HSE06 gives sulfur (P3121) (at 1.5 GPa) a calculated smallest direct gap of 2.794 eV. r²SCAN gives CrHfMn2O6 (Pmm2) a largest spin moment on one atom of 4.530 μB. PBEsol gives ReMoO6 (P4/nmm) a formation energy of -1.83 eV per atom. PBEsol predicts that a 2D slab of iron(II) bromide (+2% biaxial strain in its plane) has a net magnetic moment of 1.33 μB per atom. PBEsol predicts that lithium iron arsenide (P4/nmm) (+0.5% uniaxial strain along [001]) has a volume of 14.3 Å³ per atom. In the lab, unstrained LiFeAs (P4/nmm) shows a volume of 14.94 Å³/atom (100 K, diffraction). PET-OMat-S (machine-learned potential) gives Cd3S2Se (P3m1) (at 3 GPa) an elastic constant C44 of 13.10 GPa, a Poisson's ratio (Hill average) of 0.387, a longitudinal speed of sound in a polycrystal of 4.058 km/s, a transverse speed of sound in a polycrystal of 1.742 km/s and an elastic Debye temperature of 197.9 K. MACE-MPA-0 (machine-learned potential) gives NiCoSi4 (R-3m) (+1.5% uniaxial strain along [0001]) an energy relative to the unstrained cell of 2.062 meV/atom and a uniaxial stress, positive in tension of 3.275 GPa. PET-MAD-S 1.6 (machine-learned potential) gives a 2D slab of BiSnSbS4 (remark: without LO-TO splitting) a highest zone-center phonon frequency of 257 cm⁻¹. PBE+D3(BJ) predicts that copper gallium oxide (R3m) (-1.2% biaxial strain in the (10-10) plane) has a density of states within about 0.2 eV of the Fermi level of 0.277 states/eV per atom and a mean Fermi velocity of 1.764 10⁵ m/s. PBEsol+D3(BJ) predicts that lithium gallate (P4/mmm) has a calculated band gap of 0.93 eV. In experiments on LiGaO2 (Pna21), the band gap is 5.6 eV (powder, optical band gap). PBEsol gives andalusite (Al2SiO5) (+3% uniaxial strain along [001]) a volume of 10.9 Å³ per atom. Experiment gives unstrained Al2SiO5 (Pnnm) a volume of 10.69 Å³/atom (diffraction). PBEsol gives SnGeSi2O8 (Imm2) (+1% biaxial strain in the (001) plane) a hole mass (harmonic mean over directions) of 1.357 m_e, an energy relative to the unstrained cell of 1.876 meV/atom and a mean in-plane stress, positive in tension of 3.584 GPa. PBE gives In4AuPt (R-3m) (+0.75% biaxial strain in the (0001) plane) a volume of 23.9 Å³ per atom. r²SCAN gives Cs3TaO8 (I-42m) (-1.5% biaxial strain in the (110) plane) a strain normal to the (110) plane of 1.504 %. PBE gives ZrSiC2 (Cm) (at 6 GPa) a calculated smallest direct gap of 0.253 eV. PBE gives ZrMo4N5 (Immm) (remark: doubtful) a lattice constant c of 16.48 Å.